Computed values

We ran r²SCAN on Co₇Ge in Pmm2 and found that its shear modulus of elasticity is 83.6 GPa, its elastic modulus (E) is 221 GPa, its ν is 0.32, its density is 9.15 g/cm3, its B is 206 GPa and its universal anisotropy factor AU is 0.26.
When C14 TiCr₂ is calculated with r²SCAN, the unscreened plasma energy of the conduction electrons is 3.66 eV, the minimum Drude plasma frequency over polarization directions is 3.46 eV, the lowest plasmon energy is 10.12 eV, the plasmonic figure of merit −ε′/ε″ at 633 nm is 0.00, the solar-weighted absorptance of an optically thick sample is 36 % and the T_vis of a 10 nm film is 13 %.
We ran r²SCAN on CuAg4 in C2/m and found that its plasma frequency is 8.15 eV, its rms electron group velocity at EF is 12.5 ×10⁵ m/s, its ρ0λ product is 9.55 ×10⁻¹⁶ Ω m², its minimum plasma frequency is 7.84 eV, its maximum plasma energy ħω_p is 8.46 eV and its resistivity × MFP along the best axis is 9.00 ×10⁻¹⁶ Ω m².
We ran r2SCAN+rVV10 on La₆Ge₃TeS₂ in C2/m and found that its real relative permittivity (n² − k²) at 633 nm is 4.9 and its ε″(633 nm) is 7.9.
We ran r2SCAN+U on BaFe(PO4)2 in C2/m and found that its principal component of the electric field gradient at the phosphorus site is -1.61 ×10²¹ V/m² and its EFG asymmetry parameter η at the P site is 0.10.
We ran r²SCAN on WFe₅Al₂ in I4/mmm and found that its average Bader charge of W is -0.02 e, its average Bader charge of Fe is -0.55 e and its average Bader charge of Al is 1.39 e.
When K₂AgUSe₄ in P2/m is calculated with r2SCAN+rVV10, the calculated band gap is 0.00 eV.
We ran r2SCAN+rVV10 on Ba₂Au₅Bi₃ in Ibam and found that its DOS at the Fermi level is 0.31 per eV per atom.
We ran r²SCAN on Sr₂PdSi in Amm2 and found that its worst-axis resistivity scaling figure of merit ρ0 × λ is 91.7 ×10⁻¹⁶ Ω m².
We ran r2SCAN+rVV10 shifted to the HSE06 gap on KLaPuBr6 in P-31c and found that its calculated energy difference ΔE (absorption onset minus band gap) is 0.01 eV, its E_onset (direct absorption, α = 10/μm) is 1.59 eV, its α_direct at λ = 589 nm is 12 per μm and its ideal solar conversion efficiency of a 0.5 micron thick PV cell without phonon-assisted absorption is 29.9 %.
When La₂Zn₂Ga in C2/m is calculated with r²SCAN, the number of electrons in occupied 4s states per Ga atom is 1.3, the Ga 4s-band center vs. EF (occupied states) is -6.17 eV, the number of electrons in occupied 4p states per Ga atom is 2.7 and the Ga 4p-band center vs. EF (occupied states) is -1.76 eV.
When MnRh₂O₆ in P4₂/mnm is calculated with r2SCAN+U, the average Bader charge of Mn is 2.04 e, the average Bader charge of Rh is 1.72 e and the average Bader charge of O is -0.91 e.
We ran r2SCAN+U+rVV10 on Tl₃Cu₂PdBr₈ in P3̄m1 and found that its principal component of the electric field gradient at the copper site is -5.66 ×10²¹ V/m², its EFG asymmetry parameter η at the Cu site is 0.00, its size of the Cu NMR quadrupolar coupling CQ is 30.1 MHz and its highest-frequency Cu NQR line is 15.1 MHz.
When vistepite (Mn₄SnH₂Si₄B₂O₁₈) is calculated with r2SCAN+U, the convex hull distance ΔE_hull is 0.0 meV/atom, the density is 3.71 g/cm3 and the SOC-corrected formation energy is -2.500 eV per atom.
We ran r²SCAN on SrY₂Sn₂ in P4/mbm and found that its average QTAIM atomic volume of Y is 23.8 Å³, its average QTAIM atomic volume of Sr is 21.3 Å³ and its average QTAIM atomic volume of Sn is 42.3 Å³.
When MnH₂Te₂ in C2/m is calculated with r2SCAN+rVV10, the size of the H NMR quadrupolar coupling CQ is 0.223 MHz, the highest-frequency H NQR line is 0.167 MHz, the principal component of the electric field gradient at the tellurium site is -12.0 ×10²¹ V/m² and the EFG asymmetry parameter η at the Te site is 0.08.
In experiments on KCo2In9 (P6/mmm), the volume is 23.63 Å³/atom (293 K, diffraction). When KCo₂In₉ in P6/mmm is calculated with r²SCAN, the average volume per atom is 23.4 Å3/atom.
We ran r²SCAN on Rb₃CuF₅ in P4/mbm and found that its μ_0M_s is 0.068 T.
We ran r2SCAN+U+rVV10 on Rb₂CuVI₆ in C2 and found that its absolute local spin moment on V including SOC is 2.09 μB and its total spin magnetization with SOC is 2.02 μB per formula unit.
When K₃Li₂PbF₉ in P3̄m1 is calculated with HSE, the calculated smallest valence-to-conduction band separation at the same k-point is 3.89 eV, the calculated energy gap including spin-orbit interaction is 3.92 eV and the calculated min. direct gap (incl. SOC) is 3.92 eV.
When Sc₃PtGa₃Ge₂ in P6̄2m is calculated with r²SCAN, the interband contribution to ε2 at 0.5 eV is 29, the interband contribution to ε2 at 0.75 eV is 16, the interband contribution to ε2 at 1 eV is 17, the interband contribution to ε2 at 1.25 eV is 21, the interband contribution to ε2 at 1.5 eV is 21 and the interband contribution to ε2 at 2 eV is 23.
We ran r2SCAN+rVV10 on Sr₅SnS₆ in C2/m and found that its K/G is 1.64, its P-wave velocity VP is 5.10 km s⁻¹, its transverse sound velocity is 2.96 km s⁻¹, its Debye velocity is 3.28 km s⁻¹, its θ_Debye is 326 K and its κL,min is 0.68 W m-1 K-1.
We ran r2SCAN+rVV10 on CuScTe₂ in P2/m and found that its minimum Cu–Te interatomic distance is 2.56 angstrom and its minimum Sc–Te interatomic distance is 2.87 angstrom.
We ran r2SCAN+U on Ba₂YWO₆ in P4₂/m and found that its number of electrons in occupied 5p states per Ba atom is 5.9, its band center ε_5p − E_VBM of occupied Ba states is -13.04 eV, its number of electrons in occupied 4d states per Y atom is 1.3, its band center ε_4d − E_VBM of occupied Y states is -4.58 eV, its number of electrons in occupied 5d states per W atom is 3.2 and its band center ε_5d − E_VBM of occupied W states is -5.31 eV.
We ran r²SCAN on Na₂NiRh₂S₆ in C2/m and found that its average volume per atom is 18.7 Å3/atom.
We ran r²SCAN on TaNbInC in P6̄m2 and found that its unscreened plasma energy of the conduction electrons is 4.34 eV, its minimum Drude plasma frequency over polarization directions is 3.03 eV, its lowest plasmon energy is 17.77 eV, its solar-weighted absorptance of an optically thick sample is 47 %, its T_vis of a 10 nm film is 25 % and its width of the hyperbolic frequency range is 0.00 eV.
We ran r2SCAN+rVV10 on C₁₀H₁₆Cl₂N₄ in C2/c and found that its average volume per atom is 9.5 Å3/atom.
We ran r²SCAN on RbY(SeO₃)₂ in Pnma and found that its valence-band separation Ev1 − Ev2 is 0.08 eV.
We ran r²SCAN on Pt4Ga3Ge in Pm and found that its minimum Pt–Ge interatomic distance is 2.51 angstrom and its minimum Pt–Ga interatomic distance is 2.53 angstrom.
We ran r²SCAN on Ba₃Mg₂Zn in P4/mmm and found that its K0 is 18 GPa.
We ran r²SCAN on Ca₃Ir₄Sn₄ in I4̄3m and found that its interband contribution to ε2 at 3 eV is 13 and its interband contribution to ε2 at 5 eV is 8.0.
We ran r²SCAN on Nb₆NiC₄ in Cmcm and found that its perceptual lightness L* is 77, its redness (a*) is 0.00, its b* value is 5 and its CIELAB chroma is 5.